DFT results

According to DFT (PBEsol), an orthorhombic NiPtSi2(010) slab (Pmc21, orthorhombic) (5.8 Å film) has an electronic density of states near the Fermi level (within about 0.2 eV) of 0.633 states/eV per atom. According to MACE-MPA-0 (machine-learned potential), a rhombohedral B2NP(11-20) slab (R3m, rhombohedral) (5.8 Å film) has a surface energy per unit area of 0.4 J/m2. At the DFT (PBE) level, a film, in (010) orientation, of Ta2O5 (ditantalum pentoxide) (about 13 Å thick, with S for the outermost O) shows a mean NN distance of 2.035 Å, a geometric thickness (center to center of the outermost atoms) of 13.05 Å and a nearest-neighbour separation between a substitutional atom and the host film of 2.243 Å. According to rev-vdW-DF2, a free-standing 2D crystal of trigonal VSe2 (vanadium(IV) selenide) (P-3m1, trigonal) (2 layers) has a workfunction of 5.3 eV. In experiments on VSe2 (P-3m1), the work function is 5 eV (film, 1 layer, 300 K, synchrotron photoemission).